crystal; symmetry; system; theory; cell volume per atom [Å3/atom]; experimental value
VMnAs; P4/nmm; -; r²SCAN; 15; volume 14.97 Å³/atom (diffraction)
Ag0.2Cu1.8ZnSnS4; I-42m, no. 121; random solid solution; r²SCAN; 20; -
SnS1.481Te0.519; P-3m1, no. 164; random solid solution; r2SCAN+rVV10; 26; -
Ba2CuO3; Immm, no. 71; -; r²SCAN; 17; -
Ag2ZnIn2S5; Cm, no. 8; -; r²SCAN; 23; -
GeSe0.75S1.25; Fdd2; random alloy; r2SCAN+rVV10; 27; -
Hg2NpO4; P-1, no. 2; -; r2SCAN+rVV10; 16; -
Ba2TaO4; I4/mmm, no. 139; -; r²SCAN; 16; -
Ba2ZnO3; C2/c, no. 15; -; r²SCAN; 17; volume 17.36 Å³/atom (diffraction)
Te0.867S0.133; P3_121, no. 152; random solid solution; r2SCAN+rVV10; 33; -
PaHCl2; R3m, no. 160; -; r2SCAN+rVV10; 21; -
hollandite-type KCr4O8; -; -; r2SCAN+U; 11; -
Ba0.257Ca0.743F2; Fm-3m, no. 225; random solid solution; r²SCAN; 15; -
AgBiP2S6; P-1, no. 2; -; r2SCAN+rVV10; 22; volume 21.67 Å³/atom (293 K, diffraction)
orthorhombic CuGeO3; -; -; r2SCAN+rVV10; 12; volume 11.95 Å³/atom (diffraction)
LiCuCO3; P2_1/c, no. 14; -; r²SCAN; 10; -